DFT results

orthorhombic F7 In2 K1 in Cmmm, #65 was studied in HSE06, where its theoretical band gap equals 6.19 eV.
monoclinic Br4 Cs1 H2 Rb1 in C2/m, #12 was studied in r2SCAN+rVV10, where its theoretical band gap equals 4.99 eV.
tetragonal Cs2 I4 Ni1 in P4/mmm, #123 was studied in r2SCAN+rVV10, where its theoretical band gap equals 0.70 eV.
triclinic H7 P1 Si7 in P1, #1 was studied in an optimally tuned hybrid, where its theoretical band gap equals 3.10 eV.
cadmium gallate spinel was studied in DD-r2SCANH with spin-orbit coupling, where its theoretical band gap equals 4.42 eV. In experiments on CdGa2O4 (Fd-3m), the band gap is 3.5 eV (powder, diffuse reflectance).
Within GW (G0W0@r2SCAN), WMoTe4 in P-6m2 (start: r²SCAN) is found to have a theoretical band gap of 1.12 eV.
tetragonal neptunium tetrachloride in I41/amd, #141 was studied in r2SCAN+rVV10, where its theoretical band gap equals 1.11 eV.
cubic Cl6 Rb2 Se1 in Fm-3m, #225 (start: r²SCAN) was studied in GW (G0W0@r2SCAN), where its theoretical band gap equals 4.18 eV.
Within HSE06, hexagonal C3 O3 Rb2 in P-62m, #189 is found to have a theoretical band gap of 3.99 eV.
zircon-type LuPO4 in I41/amd was studied in DD-r2SCANH with spin-orbit coupling, where its theoretical band gap equals 9.86 eV. Experimentally, it has an optical gap of 8.6 eV (host exciton creation energy).
orthorhombic Br5 N1 Na2 O1 Ru1 in Pmn21, #31 (spin-unpolarized) was studied in r2SCAN+rVV10, where its theoretical band gap equals 2.01 eV.
Within DD-r2SCANH, hexagonal aluminum nitride in P63/mmc, #194 is found to have a theoretical band gap of 7.24 eV. Measurements on AlN (hexagonal) find a band gap of 6.2 eV (300 K, direct).